DFT results

At the DFT (r2SCAN) level, Al2 Ge4 La2 Sr1 (Cm) shows a density of 5.571 g/cm^3, a mean NN distance of 2.736 Å, a lattice parameter along the a axis of 11.96 Å, a cell length b of 4.259 Å, a c lattice constant of 8.910 Å and a lattice angle β of the conventional cell of 111.1 degrees.

As measured, bulk SnSe (orthorhombic Pnma layered) has a band gap of 0.86 eV (300 K, earlier reports). According to mBEEF, the (1 1 0) face of stannous selenide (I4/mmm) (film 12.1 angstroms in thickness) has a computed band gap of 0.24 eV.

At the DFT-LDA level, the (0 1 0) face of Cu1 Si4 Ti4 (C2/m) (film 3.6 angstroms in thickness) (remark: doubtful: it includes the strain energy of another functional's geometry) shows a surface energy σ of 2.71 J m-2.

At the hybrid DFT (HSE06) level, a Bi-on-S substitution (Bi_S) in a sheet of Gd1 I1 S1 (1 out of 12) shows a computed largest energy gap near the Fermi level of 1.182 eV, a computed occupied-unoccupied gap of 1.135 eV and a max. atomic spin moment m_s of 7.043 μ_B.